With DFT (PBEsol), we obtain for Ca8Pt (space group Fm-3m) a volume per atom of 37.5 A^3/atom.

Calculations on tantalum arsenide (space group P63/mmc) with rev-vdW-DF2 yield a volume per atom of 21.7 A^3/atom.

With DFT (r2SCAN), we obtain for Ti3Se5 (space group C2/c) (uniaxial strain ε = +3.6% along [010]) a volume per atom of 21.3 A^3/atom.

Calculations on PbCdSn2Te4 (space group P2/m) with SCAN yield a volume per atom of 31.3 A^3/atom.

With HSE06+D3, we obtain for La2Te2S (space group R-3m) ((0001) biaxial strain, ε = +1.5%) a volume per atom of 36.3 A^3/atom.

Calculations on In5GaP4Sb2 (space group Cm) ((001) biaxial strain, ε = -0.8%) with PET-OMat-S (machine-learned potential) yield a volume per atom of 28.3 A^3/atom.

With DFT-LDA, we obtain for PdSi2 (space group C2/m) a volume per atom of 15.2 A^3/atom.

With r2SCAN+rVV10, we obtain for Zr2TaCu3 (space group P4/mmm) a volume per atom of 16.2 A^3/atom.

Calculations on La2Au2AlInGa4 (space group Pmm2) with hybrid DFT (HSE06) yield a volume per atom of 21.4 A^3/atom.

With PET-OMAD-S (machine-learned potential), we obtain for nickel diselenide (space group C2/m) ((001) biaxial strain, ε = +2.4%) a volume per atom of 17.5 A^3/atom. In the lab, unstrained NiSe2 (Pa-3) shows a volume of 17.67 Å³/atom (diffraction).

With DFT-LDA, we obtain for Mg6SnO8 (space group Fm-3m) a volume per atom of 10.0 A^3/atom.

Calculations on Ta3Ag (space group Pm-3n) with DFT (r2SCAN) yield a volume per atom of 17.8 A^3/atom.